ilmenite-type ZnTiO3 (space group R-3) | r2SCAN+D3(BJ)-ATM | cell volume per atom 10 Å³/atom
AuCu5 (space group P-62m) | r2SCAN | cell volume per atom 13 Å³/atom
At3In (space group C2/m) | rVV10 | cell volume per atom 43 Å³/atom
Ba2P (space group Fd-3m) | r2SCAN | cell volume per atom 50 Å³/atom
Al2CaPt3 (space group P6/mmm) | SevenNet-0 (machine-learned potential) | cell volume per atom 18 Å³/atom
Bi3La4SbY4 (space group I4mm) | r2SCAN+D3(BJ)+SOC | cell volume per atom 32 Å³/atom
Mn5Ta4W (space group P4/mmm) | r2SCAN | cell volume per atom 14 Å³/atom
SrY4Pt4 (space group C2/m) | PBEsol | cell volume per atom 25 Å³/atom
Hg4Mg6SSeTe8 (space group Pm) | PBEsol | cell volume per atom 32 Å³/atom
TaSn2S2Se4 (space group C2/m) | r2SCAN+D3(BJ) | cell volume per atom 24 Å³/atom
PdPtSc2 (space group Fm-3m) | r2SCAN | cell volume per atom 18 Å³/atom
Mg2Te3Zn (space group Cc) | HSE06 | cell volume per atom 32 Å³/atom
AlIn5Mn6Zr (space group P-6m2) | PBEsol | cell volume per atom 16 Å³/atom
BaPd2P4 (space group I4/mmm) | r2SCAN-L | cell volume per atom 20 Å³/atom
dicobalt nitride (space group Pnnm) | PBEsol | cell volume per atom 9 Å³/atom [experimental value: volume = 9.52 Å³/atom (diffraction)]
K2NaScF6 (space group I4/m) | HSE06 | cell volume per atom 15 Å³/atom [experimental value: K2NaScF6 (Fm-3m): volume = 15.20 Å³/atom (diffraction)]
HfTa3 (space group P4/mmm) | HISS | cell volume per atom 19 Å³/atom
NiSi2Ta2 (space group C2/m) | BEEF-vdW | cell volume per atom 14 Å³/atom
HfScAs (space group Pmm2) | MS-B86bl | cell volume per atom 19 Å³/atom
Au4BaSr (space group P6/mmm) | PBEsol | cell volume per atom 26 Å³/atom
CHf6N (space group P312) | r2SCAN | cell volume per atom 18 Å³/atom
vanadium(III) oxyfluoride (space group P41212) | MACE-MPA-0 (machine-learned potential) | cell volume per atom 12 Å³/atom
CaLa2Ni2 (space group Cmmm) | r2SCAN | cell volume per atom 27 Å³/atom
AuMn2RhSb2 (space group P-4m2) | BEEF-vdW | cell volume per atom 21 Å³/atom
As2Ga5InSb4 (space group P1) | r2SCAN | cell volume per atom 28 Å³/atom
Al2CoHfIr2Ti2 (space group P-4m2) | PET-OMat-S (machine-learned potential) (remark: doubtful: it relaxed to a cell whose proportions differ from the given one's by over 8%) | cell volume per atom 15 Å³/atom
AlBN2 (space group P3m1) | vdW-DF3-opt2 | cell volume per atom 8 Å³/atom
HgMgTe2 (space group R3m) | PET-OMAD-S (machine-learned potential) | cell volume per atom 34 Å³/atom
Co2Si3Ti2Zr (space group Cmcm) | MACE-MPA-0 (machine-learned potential) | cell volume per atom 14 Å³/atom
TaAu4 (space group I4/mmm) | PET-MAD-S 1.6 (machine-learned potential) | cell volume per atom 18 Å³/atom
BaSr2Zn4 (space group Immm) | PET-OMat-S (machine-learned potential) | cell volume per atom 31 Å³/atom
AgPd4 (space group Immm) | PBEsol | cell volume per atom 15 Å³/atom